DFT results

MgSnAsP in I2₁2₁2₁ by r²SCAN+rVV10 => pressure coefficient of the highest-frequency mode 9.8 cm-1/GPa, mode gamma of the highest-energy phonon 1.69, minimum Grüneisen coefficient of vibrational modes with wavenumbers of at least 50 cm-1 -1.8, elastic bulk modulus 59 GPa
La2NiRuO6 in P21/c by r²SCAN+U => pressure coefficient of the highest-frequency mode 6.0 cm-1/GPa, mode gamma of the highest-energy phonon 1.48, minimum Grüneisen coefficient of vibrational modes with wavenumbers of at least 50 cm-1 -1.25, elastic bulk modulus 164 GPa
EuRu₂Si₂ in I4/mmm by r²SCAN => pressure coefficient of the highest-frequency mode 2.7 cm-1/GPa, mode gamma of the highest-energy phonon 0.72, minimum Grüneisen coefficient of vibrational modes with wavenumbers of at least 50 cm-1 0.63, elastic bulk modulus 107 GPa
beta-tungsten disilicide by r²SCAN => pressure coefficient of the highest-frequency mode 2.7 cm-1/GPa, mode gamma of the highest-energy phonon 1.53, minimum Grüneisen coefficient of vibrational modes with wavenumbers of at least 50 cm-1 0.6, elastic bulk modulus 237 GPa [measured: WSi2 (I4/mmm): bulk modulus 222 GPa]
Pb₃Ga₃Ge₂SbO₁₄ in P321 by r²SCAN => pressure coefficient of the highest-frequency mode 4.9 cm-1/GPa, mode gamma of the highest-energy phonon 0.63, minimum Grüneisen coefficient of vibrational modes with wavenumbers of at least 50 cm-1 -0.7, elastic bulk modulus 107 GPa
Sr₂Cu₂O₅ in Pbam by r²SCAN => pressure coefficient of the highest-frequency mode 6.1 cm-1/GPa, mode gamma of the highest-energy phonon 1.29, minimum Grüneisen coefficient of vibrational modes with wavenumbers of at least 50 cm-1 0.68, elastic bulk modulus 123 GPa
C₁₀H₁₄B₂Cl₄MnN₂O₄ in P1̄ by r²SCAN+rVV10 => pressure coefficient of the highest-frequency mode -22.1 cm-1/GPa, mode gamma of the highest-energy phonon -0.12, minimum Grüneisen coefficient of vibrational modes with wavenumbers of at least 50 cm-1 -0.14, elastic bulk modulus 19 GPa
NdScGe in I4/mmm by r²SCAN => pressure coefficient of the highest-frequency mode 3.5 cm-1/GPa, mode gamma of the highest-energy phonon 0.99, minimum Grüneisen coefficient of vibrational modes with wavenumbers of at least 50 cm-1 0.8, elastic bulk modulus 71 GPa
stannite Cu₂HgSnS₄ by r²SCAN => pressure coefficient of the highest-frequency mode 6.8 cm-1/GPa, mode gamma of the highest-energy phonon 1.41, minimum Grüneisen coefficient of vibrational modes with wavenumbers of at least 50 cm-1 0.1, elastic bulk modulus 71 GPa
CdIn₂GeN₄ in I4̄2m by r²SCAN => pressure coefficient of the highest-frequency mode 6.4 cm-1/GPa, mode gamma of the highest-energy phonon 1.35, minimum Grüneisen coefficient of vibrational modes with wavenumbers of at least 50 cm-1 0.0, elastic bulk modulus 150 GPa
HoCr₆Ge₆ in Amm2 by r²SCAN => pressure coefficient of the highest-frequency mode 5.4 cm-1/GPa, mode gamma of the highest-energy phonon 1.31, minimum Grüneisen coefficient of vibrational modes with wavenumbers of at least 50 cm-1 1.01, elastic bulk modulus 80 GPa
hexagonal lithium peroxide by r²SCAN => pressure coefficient of the highest-frequency mode 3.6 cm-1/GPa, mode gamma of the highest-energy phonon 0.35, minimum Grüneisen coefficient of vibrational modes with wavenumbers of at least 50 cm-1 0.3, elastic bulk modulus 81 GPa [measured: bulk modulus 94.77 GPa (powder, synchrotron XRD in a diamond anvil cell to 57 GPa)]
full-Heusler Ru₂TiSi by r²SCAN => pressure coefficient of the highest-frequency mode 2.4 cm-1/GPa, mode gamma of the highest-energy phonon 2.12, minimum Grüneisen coefficient of vibrational modes with wavenumbers of at least 50 cm-1 1.78, elastic bulk modulus 266 GPa
marcasite chromium diantimonide by r²SCAN => pressure coefficient of the highest-frequency mode 7.1 cm-1/GPa, mode gamma of the highest-energy phonon 1.80, minimum Grüneisen coefficient of vibrational modes with wavenumbers of at least 50 cm-1 0.6, elastic bulk modulus 67 GPa [measured: CrSb2 (I4/mcm): bulk modulus 77 GPa (synchrotron powder XRD in a diamond anvil cell)]
AgOF in P-1 by r²SCAN => pressure coefficient of the highest-frequency mode -8.9 cm-1/GPa, mode gamma of the highest-energy phonon -0.11, elastic bulk modulus 18 GPa
ZrCoSn in P-62m by r²SCAN => pressure coefficient of the highest-frequency mode 3.2 cm-1/GPa, mode gamma of the highest-energy phonon 1.71, minimum Grüneisen coefficient of vibrational modes with wavenumbers of at least 50 cm-1 1.2, elastic bulk modulus 140 GPa
CaGeO3 perovskite in Pnma by r²SCAN => pressure coefficient of the highest-frequency mode 6.9 cm-1/GPa, mode gamma of the highest-energy phonon 1.72, minimum Grüneisen coefficient of vibrational modes with wavenumbers of at least 50 cm-1 0.6, elastic bulk modulus 199 GPa [measured: bulk modulus 198 GPa (orthorhombic GdFeO3-type perovskite, ceramic, ultrasonic measurement)]
rutile tantalum dioxide by r²SCAN => pressure coefficient of the highest-frequency mode 6.3 cm-1/GPa, mode gamma of the highest-energy phonon 2.42, minimum Grüneisen coefficient of vibrational modes with wavenumbers of at least 50 cm-1 -10.9, elastic bulk modulus 279 GPa
BaMn2As2 in I4/mmm by r²SCAN => pressure coefficient of the highest-frequency mode 4.7 cm-1/GPa, mode gamma of the highest-energy phonon 0.98, minimum Grüneisen coefficient of vibrational modes with wavenumbers of at least 50 cm-1 0.6, elastic bulk modulus 50 GPa
Sr6Bi3O2 in I4/mmm by r²SCAN+rVV10 => pressure coefficient of the highest-frequency mode 3.2 cm-1/GPa, mode gamma of the highest-energy phonon 0.40, minimum Grüneisen coefficient of vibrational modes with wavenumbers of at least 50 cm-1 0.4, elastic bulk modulus 42 GPa
La₃Pd₄Ge₄ in Immm by r²SCAN => pressure coefficient of the highest-frequency mode 3.9 cm-1/GPa, mode gamma of the highest-energy phonon 1.68, minimum Grüneisen coefficient of vibrational modes with wavenumbers of at least 50 cm-1 1.3, elastic bulk modulus 97 GPa
Ba2CoWO6 in Fm-3m by r²SCAN+U => pressure coefficient of the highest-frequency mode 5.3 cm-1/GPa, mode gamma of the highest-energy phonon 0.92, minimum Grüneisen coefficient of vibrational modes with wavenumbers of at least 50 cm-1 0.55, elastic bulk modulus 141 GPa
cubic Ni-I boracite (Ni₃B₇O₁₃I) by r²SCAN+U => pressure coefficient of the highest-frequency mode 4.8 cm-1/GPa, mode gamma of the highest-energy phonon 0.66, minimum Grüneisen coefficient of vibrational modes with wavenumbers of at least 50 cm-1 0.0, elastic bulk modulus 172 GPa
SrMgGe in Pnma by r²SCAN => pressure coefficient of the highest-frequency mode 6.1 cm-1/GPa, mode gamma of the highest-energy phonon 1.03, minimum Grüneisen coefficient of vibrational modes with wavenumbers of at least 50 cm-1 0.8, elastic bulk modulus 42 GPa